1. chalcopyrite ZnGeSb2 (I-42d): DFT (r2SCAN) lowest optical phonon frequency at Γ (imaginary shown as negative) 54.83 1/cm
2. MgZrRu4 (F-43m), +3% (001) biaxial strain: OFR2 V/N 16.1 Å³/atom
3. Ba3SiO5 (P-43m): DFT-PBEsol lowest optical phonon frequency at Γ (imaginary shown as negative) 43.08 1/cm, relative permittivity ε_r (electronic contribution, averaged over directions) 3.604, directionally averaged long-wavelength refractive index 1.899, birefringence (n_e − n_o) 0.000
4. NbV2B6 (P6/mmm): MS2 D(E) averaged from about 0.2 eV below to about 0.2 eV above E_F 0.416 states/eV per atom
5. AgCoPd2As2 (P-4m2), on the lattice of RhCoPd2As2: PBEsol+DMFT maximum long-time d-shell magnetic moment in the paramagnetic phase 0.413 μ_B, largest instantaneous d-shell magnetic moment 1.468 μ_B, quasiparticle mass renormalisation 1.376
6. r-BN (R3m), +1% uniaxial strain along [11-20]: GFN1-xTB (tight binding) V/N 9.3 Å³/atom [experiment: unstrained BN (F-43m): volume 5.91 Å³/atom (diffraction)]
7. MoNi2 (C2/c): hybrid DFT (HSE06) (remark: doubtful: it includes the strain energy of another functional's geometry) ΔE_f 0.14 eV/atom
8. Cu2Al (Cmc21): optB86b-vdW theoretical band-gap energy 0.00 eV